Relaxed structures from a DFT study of Cd on Zr's site in ZrO2 (P42/nmc)

They can include metastable forms and reference structures, such as a clean host or a free molecule. Learned potentials proposed many of the starting structures, and made any amorphous part.

A periodic cell (CdO40Zr19, charge +1, net moment 1 μB), relaxed in DD-RSH-CAM:
60
Lattice="3.6008 7.2017 -5.2272 3.6008 7.2017 5.2272 7.2017 -3.6008 -5.2272" pbc="T T T"
O 9.876 2.467 -8.155
O 8.172 4.529 -7.612
Zr 6.378 4.528 -6.586
Zr 9.867 4.645 -6.418
O 9.765 2.774 -5.589
O 6.334 2.753 -5.519
O 6.015 6.315 -5.541
O 13.772 9.976 -5.546
O 9.872 6.426 -5.438
O 8.09 1.024 -4.992
O 8.077 4.643 -5.021
O 7.936 8.141 -5.008
O 11.645 8.199 -4.951
Zr 8.15 2.839 -3.997
Zr 8.167 -0.634 -3.881
Zr 4.644 2.544 -3.865
Zr 4.473 5.937 -3.927
Zr 11.66 6.338 -3.897
Zr 8.084 6.431 -3.89
Zr 8.167 9.898 -3.922
Zr 11.727 9.911 -3.908
O 4.433 8.054 -3.793
O 2.722 2.556 -3.062
O 9.923 2.685 -2.954
O 6.303 6.083 -2.952
O 6.385 10.129 -2.957
O 6.383 2.677 -2.891
O 9.854 6.19 -2.869
O 9.957 10.001 -2.886
O 6.349 -0.853 -2.813
O 8.257 8.123 -2.486
O 8.142 0.924 -2.357
O 4.488 4.385 -2.381
O 8.095 4.414 -2.379
O 4.459 8.035 -2.375
O 11.656 7.98 -2.351
O 8.223 11.843 -2.408
O 4.595 0.969 -2.345
Zr 6.425 11.83 -1.452
Zr 2.787 0.896 -1.42
Zr 6.295 4.511 -1.354
Zr 9.846 4.508 -1.405
Zr 6.392 0.965 -1.309
Zr 2.651 4.536 -1.289
Cd 6.417 7.987 -1.313
Zr 9.921 8.08 -1.279
O 2.36 2.616 -0.373
O 6.032 9.975 -0.376
O 6.208 2.748 -0.267
O 6.249 6.123 -0.162
O 10.094 6.222 -0.249
O 8.214 4.457 0.221
O 7.874 11.43 0.181
O 4.264 4.48 0.251
O 8.283 8.021 0.273
O 4.32 8.122 0.316
Zr 8.206 6.218 1.294
Zr 4.609 6.296 1.277
O 6.429 6.38 2.331
O 4.511 8.056 2.991

A periodic cell (CdO40Zr19, charge +1, net moment 1 μB), relaxed in DD-RSH-CAM with forces of up to 0.21 eV/Å left:
60
Lattice="3.6008 7.2017 -5.2272 3.6008 7.2017 5.2272 7.2017 -3.6008 -5.2272" pbc="T T T"
O 9.803 2.643 -8.114
O 10.176 6.065 -8.023
O 8.028 4.772 -7.517
Zr 6.29 4.447 -6.441
Zr 9.78 4.625 -6.389
O 6.344 6.311 -5.6
O 6.388 2.697 -5.461
O 9.879 2.74 -5.482
O 13.627 9.856 -5.489
O 9.763 6.425 -5.433
O 8.125 0.985 -4.951
O 4.605 4.454 -4.973
O 11.612 8.157 -4.96
O 8.115 4.524 -4.887
O 8.02 8.232 -4.943
Zr 8.256 -0.752 -3.978
Zr 4.369 2.682 -3.952
Zr 4.864 -0.931 -3.912
Zr 4.465 6.259 -3.939
Zr 8.106 6.408 -3.888
Zr 11.71 6.365 -3.917
Zr 11.695 9.927 -3.933
Zr 8.185 10.016 -3.905
Zr 7.965 2.749 -3.842
O 9.778 2.686 -2.851
O 6.284 6.114 -2.926
O 9.921 6.066 -2.863
O 6.38 10.082 -2.889
O 2.662 2.533 -2.835
O 6.157 2.677 -2.821
O 9.947 10.015 -2.836
O 8.284 8.052 -2.451
O 4.377 4.469 -2.406
O 11.655 8.005 -2.351
O 8.181 11.891 -2.367
O 4.488 0.61 -2.298
O 8.046 0.932 -2.324
O 8.03 4.358 -2.249
O 4.431 7.821 -2.232
Zr 6.158 4.471 -1.422
Zr 6.275 0.98 -1.259
Zr 9.864 4.45 -1.325
Zr 2.632 4.596 -1.309
Zr 9.895 8.095 -1.26
Cd 6.419 8.219 -1.303
Zr 6.322 11.721 -1.338
Zr 2.701 0.986 -1.197
O 2.632 2.797 -0.272
O 6.274 2.767 -0.231
O 6.367 6.263 -0.24
O 10.023 6.287 -0.23
O 6.278 10.057 -0.129
O 4.456 4.55 0.195
O 8.335 4.475 0.315
O 8.325 8.103 0.338
O 4.271 8.187 0.344
O 1.051 0.924 0.454
O 6.35 6.236 1.181
Zr 4.239 6.366 1.269
O 4.581 7.757 2.99
